Experimentally, TiC (Fm-3m) has a = 4.32 Å.
Q: What does PBE give for rock-salt TiC [#225]?
A: The unit-cell edge length a is 4.333 Å.

As measured, CuH (P63mc) has a formation enthalpy of 5.1 kcal/mol (298 K).
Task: estimate the optB88-vdW result for wurtzite CuH.
Answer: heat of formation 0.14 eV atom⁻¹

Task: estimate the HSEsol result for cubic InMnCu2 [#225].
Answer: heat of formation -0.13 eV atom⁻¹

Experimentally, Mg3Al2Si3O12 (Ia-3d) has a shear modulus of 90 GPa (garnet, 298 K), a Poisson's ratio of 0.27 (pyrope, 298 K), a C11 of 296.2 GPa (pyrope, garnet, single crystal, 298 K) and a C12 of 111.1 GPa (single crystal, Brillouin spectroscopy).
Task: estimate the r2SCAN0 result for Mg3Al2Si3O12 [Ia-3d].
Answer: rigidity modulus μ of the isotropic aggregate 98.5 GPa, E_iso 251 GPa, Poisson's ratio of a randomly oriented polycrystal 0.273, elastic constant C11 318 GPa, elastic constant C12 118 GPa and elastic constant C13 118 GPa

Experiment gives CrPdO2 (R-3m) an ordered moment of 2.2 μB (delafossite, single crystal, for Cr, 2 K, single-crystal neutron diffraction).
Task: estimate the PBE+D3 result for rhombohedral CrPdO2 [#166].
Answer: μ_spin(Cr) 2.18 Bohr magnetons

When LaTe3 (Cmcm) is measured, a = 4.405, c = 4.42 Å (on the paper's own axes).
Task: estimate the LAK result for LaTe3 [Cmcm].
Answer: unit-cell edge length a 4.505 Å, unit-cell edge length b 27.965 Å and c 4.467 Å

Task: estimate the AM05 result for antifluorite Na2Se.
Answer: theoretical E_gap 2.08 eV

As measured, MnAs (Pnma) has a volume of 16.73 Å³/atom (diffraction).
Q: What does LAK give for hexagonal MnAs?
A: The cell volume per atom is 18.7 Å3/atom.

When YbAs (Fm-3m) is measured, the C44 is 47 GPa (NaCl structure, single crystal, Brillouin scattering).
Task: estimate the optB86b-vdW result for YbAs [Fm-3m].
Answer: elastic constant C33 160 GPa, elastic constant C44 17.6 GPa and elastic constant C66 17.6 GPa

Task: estimate the AM05 result for hexagonal Ti4AlN3 [#194].
Answer: heat of formation -1.56 eV atom⁻¹

Experimentally, ScAl3 (Pm-3m) has a formation enthalpy of -174 kJ/mol (L12 ordered cubic, 300 K).
Task: estimate the r2SCAN+D4 result for L12 ScAl3 [Pm-3m].
Answer: heat of formation -0.48 eV atom⁻¹

When Li3N (P6/mmm) is measured, the band gap is 2.2 eV (300 K).
Task: estimate the G₀W₀@r2SCAN result for hexagonal Li3N [#191] (at the r²SCAN equilibrium geometry).
Answer: theoretical E_gap 2.32 eV

When NiS (P63/mmc) is measured, the volume is 13.71 Å³/atom (300 K, diffraction).
Q: What does r²SCAN give for α-NiS?
A: The cell volume per atom is 14.0 Å3/atom.

When ZrCaO3 (Pnma) is measured, the volume is 12.87 Å³/atom (diffraction).
Q: What does HSE06 give for orthorhombic ZrCaO3 [#62]?
A: The cell volume per atom is 12.8 Å3/atom.

When CuF2 (P21/c) is measured, the formation enthalpy is -539 kJ/mol (298 K).
Task: estimate the rev-vdW-DF2 result for monoclinic CuF2.
Answer: heat of formation -1.59 eV atom⁻¹

When GaLiO2 (Pna21) is measured, the band gap is 5.6 eV (powder, optical band gap).
Q: What does PBE0 give for beta-GaLiO2?
A: The theoretical E_gap is 5.81 eV.

Measurements on Al5Y3O12 (Ia-3d) find a volume of 10.80 Å³/atom (293 K, diffraction).
Q: What does B3LYP give for YAG (Al5Y3O12) [#230]?
A: The cell volume per atom is 11.0 Å3/atom.

Task: estimate the r2SCAN+rVV10 result for orthorhombic LuPrSe3 [#63].
Answer: heat of formation -2.18 eV atom⁻¹

Task: estimate the r²SCAN result for sodalite-type WAl6Ca4O16 [#217].
Answer: heat of formation -3.17 eV atom⁻¹

In experiments on SnCs2I6 (Fm-3m), the volume is 43.67 Å³/atom (293 K, diffraction).
Q: What does RPBE give for vacancy-ordered double perovskite SnCs2I6?
A: The cell volume per atom is 57.2 Å3/atom.

In experiments on SnFeRh2 (I4/mmm), the saturation moment per atom is 0.925 μB.
Q: What does rev-vdW-DF2 give for tetragonal Heusler SnFeRh2?
A: The net magnetic moment μ is 0.96 μB per atom.

When Bi2Se3 (R-3m) is measured, the formation enthalpy is -33.45 kcal/mol (298 K, thermochemical measurement).
Q: What does rVV10 give for rhombohedral Bi2Se3 [R-3m]?
A: The heat of formation is -0.38 eV atom⁻¹.

Q: What does BLYP give for monoclinic EuKSiS4 [#4]?
A: The net magnetic moment μ is 0.86 μB per atom.

In experiments on AlTa4C3 (P63/mmc), the shear modulus is 132 GPa (β, 413 MAX phase), the Young's modulus is 324 GPa (β, 413 MAX phase) and the Poisson's ratio is 0.23 (β).
Q: What does r2SCAN+D3 give for AlTa4C3 MAX phase?
A: The rigidity modulus μ of the isotropic aggregate is 163 GPa, the E_iso is 405 GPa, the Poisson's ratio of a randomly oriented polycrystal is 0.238, the elastic constant C11 is 498 GPa, the elastic constant C12 is 139 GPa and the elastic constant C13 is 148 GPa.